Calculated properties

crystal  space group  case  method  remark  result  measured
HgMg2STe3Zn  Pmm2, orthorhombic  -  GGA-PBEsol  -  electron effective mass 0.11 m0  -
CdTe  -  (110) film, about 12 Å thick, with S for the outermost Te  PBEsol+D3(BJ)  -  calculated E_g (direct) 0.812 eV  -
GaIn5N6  P3m1, trigonal  neutral In vacancy (site 2 of 5), 36-atom cell  revPBE+D3(BJ)  -  total spin moment m_s of the cell 3.005 μ_B; maximum atom-resolved spin moment 0.510 μ_B  -
InGaSeTe  Cm  sheet, 2 layers  PBE+D3(BJ)  -  hole effective mass (harmonic mean over directions) 1.692 m0  -
PbFCl-type bismuth oxybromide  -  -  PBE+D3(BJ)  -  static dielectric constant κ 40  -
CrCuOS  Pm, monoclinic  neutral Cr vacancy (6-fold site), 32-atom cell  GGA-PBEsol  -  mean outward displacement of first-shell atoms from the defect site 0.170 Å; maximum host-atom displacement 0.415 Å  -
AlIn4P4Sb  I-4, tetragonal  -  GGA-PBEsol  -  cell volume per atom 26 Å³ per atom  -
D023 ZrAl3  I4/mmm  Y substituting for Zr, 12.5% Y  r²SCAN  -  near-Fermi-level density of states (DOS, window half-width ≈ 0.4 eV) 0.242 states/eV per atom  -
NbSSe  P6_3mc, hexagonal  2D slab, 4 layers  DFT-LDA  -  near-Fermi-level density of states (DOS, window half-width ≈ 0.2 eV) 0.871 states/eV per atom  -
B1 magnesium oxide  -  -  MACE-MPA-0 (machine-learned potential)  -  cell volume per atom 10 Å³ per atom  volume 9.34 Å³/atom (diffraction)
Sb2SnTe4  R-3m, rhombohedral  -  rVV10  doubtful: the gap is so narrow that the bands may be crossed or inverted  calculated E_g (direct) 0.111 eV  -
MoSeTe  P6_3mc, hexagonal  2D slab, 3 layers  r²SCAN  doubtful  electron affinity χ 5.5 eV  -
AsGa3P2  I-4m2, tetragonal  (1 0 0) surface plane, 7.7 Å film  PW91  -  E_vac − E_VBM 5.1 eV  -
L10 FeNi  -  (1 1 0) surface plane, 10.5 Å film  PW91  -  work function Φ 4.4 eV  -
alpha-zirconium  P6_3/mmc, hexagonal  substitutional Hf, 6.25% Hf  SCAN  -  near-Fermi-level density of states (DOS, window half-width ≈ 0.4 eV) 0.985 states/eV per atom  -
Pb8S3SeTe4  I4/mmm, tetragonal  -  PET-MAD-S 1.6 (machine-learned potential)  -  enthalpy of formation -0.5 eV per atom  -